Formula	Space group	Case	Functional	Remark	Work function [eV]	observed
(0001)-oriented MgFe$_{6}$Ge$_{4}$ surface	R$\bar{3}$m, rhombohedral	13.0 Å slab	DFT-PBEsol	-	4.78	-
Y2C electride	R-3m	(11-20) surface, 5.3 Å film	DFT-PBEsol	-	2.97	Y2C (R-3m): work function 2.9 eV (polycrystal, photoelectron spectroscopy)
ThCr2Si2-type BaRu2As2	I4/mmm	(101) surface, 7.8 Å film	DFT-PBEsol	-	4.23	-
(010)-oriented La$_{5}$NiTe$_{2}$ surface	Pbam, orthorhombic	6.3 Å slab	HSEsol	-	2.89	-
(11$\bar{2}$0)-oriented CoNi$_{3}$ surface	R$\bar{3}$m, rhombohedral	4.9 Å slab	DFT-r2SCAN	-	4.35	-
Mg3La4Y	P4/mmm	(110) surface, 13.6 Å film	DFT-HSE06	-	2.98	-
(110)-oriented Mn$_{4}$Co$_{3}$Ni surface	P4/mmm, tetragonal	4.0 Å slab	PBEsol+SOC	-	4.06	-
(110)-oriented V$_{5}$Cr$_{3}$ surface	P4/mmm, tetragonal	4.1 Å slab	HSE12s	-	4.72	-
Co3Ni	Pm-3m	(111) surface, 4.0 Å film	DFT-PBEsol	-	5.14	-
Ta2NbRu2Cu	P4mm	(110) surface, 4.3 Å film	DFT-r2SCAN	-	4.42	-
NbRuNiAl	F-43m	(110) surface, 8.6 Å film	BLYP	-	3.69	-
(010)-oriented Hf$_{2}$WIrO$_{8}$ surface	Cmm2, orthorhombic	10.2 Å slab	DFT-r2SCAN	-	4.56	-
SrMg2PtIn	I4mm	(100) surface, 6.6 Å film	SOGGA	-	3.36	-
(11$\bar{2}$0)-oriented Co$_{4}$Pt$_{2}$Cu surface	R$\bar{3}$m, rhombohedral	3.9 Å slab	DFT-r2SCAN	-	4.86	-
(101)-oriented Au$_{2}$In surface	I4/mcm, tetragonal	9.1 Å slab	DFT-r2SCAN	-	4.57	-
VPt7	I4/mmm	(100) surface, 9.7 Å film	DFT-HSE06	doubtful	5.41	-
(010)-oriented ZrTiNbN$_{3}$ surface	C2/c, monoclinic	4.7 Å slab	DFT-HSE06	-	2.80	-
Ca$_{2}$PtAs$_{2}$	-	(001)-cut slab, slab thickness of about 10 Å, indexed in the ordered cell, As atoms nearest the surface replaced with Sb	DFT (LDA)	-	4.85	-
(010)-oriented Ag$_{5}$Cu$_{4}$ surface	Fmm2, orthorhombic	5.9 Å slab	DFT-HSE06	-	4.14	-
(010)-oriented Zr$_{3}$TaN$_{2}$ surface	Cmcm, orthorhombic	11.0 Å slab	DFT-r2SCAN	-	3.62	-
(110)-oriented Ca$_{3}$Mg$_{2}$Al surface	P4/mmm, tetragonal	10.8 Å slab	DFT-PBEsol	-	3.10	-
(010)-oriented CrFe$_{2}$Rh$_{3}$ surface	Cmmm, orthorhombic	11.2 Å slab	DFT-r2SCAN	doubtful	4.68	-
(010)-oriented ZrPdSn surface	Pnma, orthorhombic	9.0 Å slab	rev-vdW-DF2	-	4.55	-
VSiTe	P4/nmm, tetragonal	atomically thin sheet, 3-layer stack	DFT (LDA)	-	4.74	-